First-principles data

Cs2 Pt1 S2 (Immm) / WC / formation energy from the elements: -1.11 eV atom⁻¹
B2 Co1 W2 (Immm) / DFT-PBEsol (remark: without LO-TO splitting) / highest phonon wavenumber at q = 0 (without LO–TO splitting): 653 1/cm
ordered CdSe₀.₅Te₀.₅ (R3m) / DFT (r2SCAN) / computed energy band gap: 0.64 eV
Au6Zn2Cu (P-1) / vdW-DF3-opt1 / computed energy band gap: 0.00 eV
Ag1 Al1 Cu2 (Pmm2) / DFT (r2SCAN) / formation energy from the elements: -0.06 eV atom⁻¹
As1 K1 Li2 (R3m) / DFT-PBEsol (remark: doubtful) / orientation-averaged phonon thermal conductivity at room temperature: 2.716 W m-1 K-1 / c-axis component of the lattice thermal conductivity tensor at room temperature: 1.702 W m-1 K-1 / average lattice thermal conductivity of the isotopically pure crystal at room temperature: 2.735 W m-1 K-1
chalcopyrite silver aluminum sulfide, uniaxially strained by +1% along [001] / PET-OMAD-S (machine-learned potential) / strain energy E_s: 0.243 meV/atom / uniaxial stress (+ tensile, − compressive): 0.371 GPa
Al2 As3 Ga1 (P3m1), (112̄0) biaxial strain, ε_∥ = +2.4%, ε_⊥ = 0 / DFT-PBEsol / mean nearest-neighbour distance: 2.492 Å / shortest Ga nearest-neighbour distance: 2.495 Å / longest Ga bond length in the first coordination shell: 2.515 Å
Mg1 O5 Sn2 (Cmcm) / DFT-PBEsol (remark: without LO-TO splitting) / highest phonon wavenumber at q = 0 (without LO–TO splitting): 729 1/cm
3R-niobium disulfide / r2SCAN+D3(BJ)-ATM / mean atomic volume: 19.7 Å³/atom
MgZn2Se2Te (Imm2) / r2SCAN+rVV10 / computed direct gap E_g,dir: 1.754 eV
ordered CsCaBr₂.₅Cl₀.₅ (Amm2) / DFT-PBEsol / orientationally averaged electronic relative permittivity ε_r,∞: 3.118 / long-wavelength refractive index n_∞ averaged over polarisation directions: 1.766
cadmium cyanamide (R3̄m), [0001], [112̄0] shear strain component = +3% / DFT (r2SCAN) / computed direct gap E_g,dir: 2.773 eV
Lu2ZrIn (P4/mmm) / hybrid DFT (HSE06) / incompressibility: 68 GPa
Ir4P4TeS3 (R3) / r2SCAN0 / energy relative to the composition-weighted average of IrPTe and IrPS in their P213 forms: 79.40 meV/atom
Cd3ZnSe3Te (Cm), +1.5% uniaxial strain along [100] / DFT (r2SCAN) / lowest optical phonon frequency at Γ (imaginary shown as negative): 30.51 1/cm
ordered K₂Se₀.₅Te₀.₅ (R3̄m) / DFT-PBEsol / formation energy from the elements: -1.04 eV atom⁻¹
Hf1 Hg1 S2 (P3m1) / PET-OMat-S (machine-learned potential) / formation energy from the elements: -1.18 eV atom⁻¹
In3 Ti1 (I4/mmm) / optB86b-vdW / electronic density of states near the Fermi level (within about 0.2 eV): 0.539 states/eV per atom / ⟨v_F⟩: 4.247 10⁵ m/s
ordered Cd₀.₅Hg₀.₅C₂N₂S₂ (I4̄) / DD-RSH-CAM / computed direct gap E_g,dir: 5.138 eV; vs lab value: band gap = 3.27 eV
SnS2 (R-3m) / HSE06+D3(BJ) / computed direct gap E_g,dir: 2.534 eV; vs lab value: SnS2 (CdI2 type (C6), P-3m1): smallest direct gap = 2.88 eV (direct transition, optical absorption)
Nb1 Pt1 Si2 (P4/nmm), constrained to the NbNiSi₂ lattice / hybrid DFT (HSE06) / computed energy band gap: 0.00 eV
monoclinic fergusonite lutetium niobate, uniaxially strained by +1.6% along [100] / DFT (r2SCAN) / strain energy E_s: 0.928 meV/atom / uniaxial stress (+ tensile, − compressive): 1.392 GPa
B1 Cl2 F1 (Cmcm), 3 GPa / rVV10 (remark: without LO-TO splitting) / highest phonon wavenumber at q = 0 (without LO–TO splitting): 1203 1/cm